DFT results

Q: What does LDA give for ZrPtSe4 (P2/m) (remark: doubtful: it includes the strain energy of another functional's geometry)?
A: The ΔEf is -0.78 eV per atom.

Q: What does PBEsol give for monoclinic ordered Ga0.5Al0.5N (Cm) (Cm-type order, 44% pairs of dissimilar atoms)?
A: The crystallographic density Dx is 4.745 g/cm3, the average nearest-neighbor distance ⟨dNN⟩ is 1.908 Å, the unit-cell parameter a is 11.55 Å, the lattice parameter b is 3.147 Å, the lattice parameter c is 7.457 Å and the β angle of the conventional unit cell is 105.0 deg.

Task: estimate the PBE result for orthorhombic MgSiV2O8 (Amm2).
Answer: unit-cell parameter a 5.999 Å, lattice parameter b 5.539 Å, lattice parameter c 8.271 Å, crystallographic density Dx 3.411 g/cm3 and average nearest-neighbor distance ⟨dNN⟩ 1.724 Å

Task: estimate the WC result for orthorhombic BaCoSO (Cmcm) (uniaxial strain ε = +1.5% along [010]).
Answer: net spin moment 0.72 μB/atom

Q: What does LDA give for Mg2Zn4SSe5 (P3m1) (-0.8% biaxial strain in the (0001) plane)?
A: The strain-induced change in total energy is 1.050 meV/atom and the average in-plane stress (tensile positive) is -0.930 GPa.

Task: estimate the PET-OMat-S (machine-learned potential) result for SnPb6Ge7 (C2).
Answer: arithmetic mean of the Voigt and Reuss shear moduli 21.86 GPa and VRH-averaged elastic modulus E 54.67 GPa

Task: estimate the SevenNet-l3i5 (machine-learned potential) result for In3GaAlAs5 (Cm).
Answer: bulk modulus B 54 GPa

Q: What does MACE-MPA-0 (machine-learned potential) give for tetragonal MnRuPtNi9 (P4mm)?
A: The c44 is 123.5 GPa, the ν_VRH is 0.300, the isotropic aggregate VP is 5.662 km/s, the transverse elastic wave velocity in the polycrystal is 3.027 km/s and the Debye temperature from elastic wave velocities is 441.7 K.

Q: What does PET-MAD-S 1.6 (machine-learned potential) give for stannite Cu2CdSnSe4 (I-42m) (+1% biaxial strain in the (001) plane, other dimensions held)?
A: The strain-induced change in total energy is 1.869 meV/atom and the average in-plane stress (tensile positive) is 1.191 GPa.

Q: What does r²SCAN give for orthorhombic SrCr2Nb2O9 (Cmc21)?
A: The largest atomic spin magnetic moment is 2.910 Bohr magnetons.

Task: estimate the r²SCAN result for Ti2PtNiSi4 (Pm) (+1% biaxial strain in the (010) plane).
Answer: computed band-gap energy 0.00 eV

Task: estimate the PBE result for anatase-type SnO2 (I41/amd).
Answer: average electron effective mass 0.20 m₀
Experimentally, SnO2 (P42/mnm) has an electron mass of 0.3 m_e (density-of-states).

Q: What does WC give for double perovskite Ba2MnMoO6?
A: The D(E) averaged from about 0.2 eV below to about 0.2 eV above EF is 0.225 states/eV per atom, the spin polarization near EF is 20.57 % and the largest atomic spin magnetic moment is 3.946 Bohr magnetons.
In experiments on it, the ordered moment is 3.87 μB (for Mn, in a non-collinear model, at 1.5 K, by neutron diffraction, on a powder).

Q: What does AM05 give for orthorhombic WTaAg2 (Imm2)?
A: The D(E) averaged from about 0.2 eV below to about 0.2 eV above EF is 0.956 states/eV per atom and the average band velocity magnitude at EF is 2.690 10⁵ m/s.

Q: What does PET-OMat-S (machine-learned potential) give for hexagonal LaNiLi (P-62m)?
A: The lowest Γ-point phonon frequency excluding acoustic modes (imaginary reported as negative) is 69.91 1/cm.

Q: What does HSE06 give for cubic manganese(II) selenide (Fm-3m) (remark: not the ground state)?
A: The largest atomic spin magnetic moment is 4.473 Bohr magnetons.

Q: What does GW (G0W0@PBE) give for gallium(III) phosphide?
A: The computed band-gap energy is 2.06 eV.
When it is measured, the band gap is 2.25 eV (p-type).

Q: What does PET-OMat-S (machine-learned potential) give for Cs4Cr2S5 (Cm) (remark: without LO-TO splitting)?
A: The highest phonon wavenumber at q = 0 (without LO–TO splitting) is 439 1/cm.

Q: What does PBE give for cubic perovskite caesium cadmium fluoride (Pm-3m)?
A: The mean atomic volume is 19.0 Å3/atom.

Task: estimate the PBE result for rock-salt TiN (Fm-3m).
Answer: c44 163.8 GPa, ν_VRH 0.226, isotropic aggregate VP 9.907 km/s, transverse elastic wave velocity in the polycrystal 5.897 km/s and Debye temperature from elastic wave velocities 914.8 K
In experiments on TiN (Fm-3m), the C44 is 163 GPa (cubic), the Poisson's ratio is 0.25, the longitudinal speed of sound is 9.4 km/s (Brillouin scattering), the transverse speed of sound is 5.72 km/s (Brillouin scattering) and the Debye temperature is 636 K (rock-salt (B1)).

Task: estimate the bond-order (force field) result for ZnCdTe2 (P-4m2) (+2.4% biaxial strain in the (001) plane).
Answer: lowest Γ-point phonon frequency excluding acoustic modes (imaginary reported as negative) 91.06 1/cm

Q: What does PBE+D3(BJ) give for orthorhombic NbW2MoSe8 (Imm2)?
A: The unit-cell parameter a is 3.317 Å, the lattice parameter b is 25.24 Å, the lattice parameter c is 5.748 Å, the crystallographic density Dx is 8.203 g/cm3, the average nearest-neighbor distance ⟨dNN⟩ is 2.542 Å and the distance from selenium to the closest atom in its first coordination shell is 2.537 Å.

Task: estimate the PET-OMat-S (machine-learned potential) result for Ir2NiSi6 (I4/mmm).
Answer: arithmetic mean of the Voigt and Reuss shear moduli 36.39 GPa, VRH-averaged elastic modulus E 101.8 GPa, c11 216.3 GPa, c12 117.7 GPa, c13 158.0 GPa and c33 215.1 GPa

Task: estimate the LDA result for trigonal AgCuAl (P3m1).
Answer: mean atomic volume 14.1 Å3/atom